First-principles data

With r²SCAN, we obtain for the (001) surface of BaY2O4 (Pnma) a surface formation energy of 0.93 J m⁻².
With r²SCAN, we obtain for Ti2BiSb3 (Fmm2) a ΔEf of -0.34 eV per atom.
With r²SCAN, we obtain for a Li3CaMgPN4(001) slab (#11) a surface formation energy of 1.22 J m⁻².
Calculations on TmHfN2 (#141) with r²SCAN (remark: 4f moments left out) yield a total magnetic moment per atom of 0.00 μ_B/atom.
With r2SCAN+rVV10, we obtain for wurtzite silver(I) bromide a ΔEf of -0.36 eV per atom. Measurements on AgBr (Fm-3m) find a formation enthalpy of -100.37 kJ/mol, or -0.52013 eV/atom (298 K).
With r²SCAN, we obtain for KMoO3(OH) (P43) a ΔEf of -1.94 eV per atom.
Calculations on a Pr3Sm2Ge3(121) slab (#83) with r²SCAN yield a work function φ of 2.73 eV.
With HSE, we obtain for Zn31SnTe32 (#215) a calculated energy band gap of 1.21 eV.
With r²SCAN, we obtain for the (10-11) surface of ZrRuB (P-62m) a work function φ of 3.81 eV.
Calculations on the (110) surface of NiCd4 (Im-3m) with r²SCAN yield a non-dissociative H2O adsorption energy with the r2SCAN functional of -0.26 eV.
With r²SCAN, we obtain for Hf6Zr2N (#225) a crystal elongation from the Wulff construction of 1, a flatness of the Wulff polyhedron of 1, an area fraction of the dominant facet family in the Wulff shape of 47 %, an average surface energy of the equilibrium crystal shape of 1.80 J m⁻², an energy of formation of a 5 nm nanocrystal of -0.094 eV per atom and an ECS sphericity of 0.94.
With r2SCAN+rVV10, we obtain for a BiNiSe(001) slab (#31) a surface formation energy of 0.77 J m⁻².
Calculations on a MgTiPd2(331) slab (#225) with r²SCAN yield a surface formation energy of 1.52 J m⁻².
With r2SCAN+rVV10, we obtain for Ba4Zn6As6O (#115) a calculated energy band gap of 0.29 eV.
Calculations on CdPoO3 (#148) with r²SCAN yield a modulus of rigidity (G) of 33 GPa and a tensile modulus of 87 GPa.
Calculations on Ag2MnSiO4 (Pmn21) with HSE yield a calculated direct band gap of 1.95 eV and a calculated fundamental gap including spin–orbit effects of 1.66 eV.
Calculations on NiAs-type MgSe (P63/mmc) with r²SCAN yield a shallow-donor binding energy in the hydrogenic effective-mass approximation of 29.1 meV, an orbit radius of a donor electron in the hydrogenic model of 16.8 Å and a static dielectric constant for point-charge screening of 14.6.
Calculations on SrSnSe2 (#14) with r2SCAN+rVV10 yield a crystallographic density Dx of 5.14 g/cc, a formation energy ΔEcp relative to the most competing phases of 9 meV/atom and an atomization energy per atom of 4.11 eV per atom.
Calculations on Ac5Ni2Pd2In (#10) with r²SCAN yield a crystallographic density Dx of 9.35 g/cc, a formation energy ΔEcp relative to the most competing phases of 59 meV/atom, an atomization energy per atom of 4.24 eV per atom and a density of states at the Fermi level of 0.75 per eV per atom.
Calculations on a Cs2KYH4F2(112) slab (#139) with r²SCAN yield a surface formation energy of 0.29 J m⁻².
Calculations on TaIr8 (I4/mmm) with r²SCAN yield a modulus of rigidity (G) of 216 GPa and a tensile modulus of 541 GPa.
Calculations on Hf2Au2N (#164) with r²SCAN yield a total magnetic moment per atom of 0.00 μ_B/atom.
With r2SCAN+rVV10, we obtain for As6S5 (#1) (ISPIN = 1) a ΔEf of -0.12 eV per atom.
Calculations on silver niobium oxide (#161) with GGA-PBEsol yield a volume of 12.0 Å³ per atom. Measurements on AgNbO3 (Pbcm) find a volume of 12.15 Å³/atom (292 K, diffraction).
Calculations on Ti4NiCd4 (#139) with r²SCAN yield a crystallographic density Dx of 7.22 g/cc, a formation energy ΔEcp relative to the most competing phases of 27 meV/atom, an atomization energy per atom of 3.19 eV per atom and a density of states at the Fermi level of 0.40 per eV per atom.
With HSEsol, we obtain for Mg11Hg4SnTe16 (#115) a ΔEf of -0.74 eV per atom.
With an optimally tuned hybrid (PBE-based), we obtain for Na15CuSi16O16N16 (#1) a tuned short-range Hartree–Fock exchange fraction of 36.8 % and a WF spread Ω for the orbital used to tune the hybrid of 0.52 Å².
With r²SCAN, we obtain for the (001) surface of Sr2NiCu (Amm2) (no spin) a surface formation energy of 0.33 J m⁻².
Calculations on ordered ScGa0.5Al0.5Te3 (#11) with r²SCAN yield a bulk modulus B of 24 GPa.
Calculations on ZnSiS3 (P-1) with HSE yield a total magnetic moment per atom of 0.00 μ_B/atom.
With r2SCAN+rVV10, we obtain for the (031) surface of PtSn3O8 (Pmn21) (remark: may be polar) a surface formation energy of 1.75 J m⁻².
Calculations on Mn2PtAg (#123) with r²SCAN yield a modulus of rigidity (G) of 72 GPa and a tensile modulus of 180 GPa.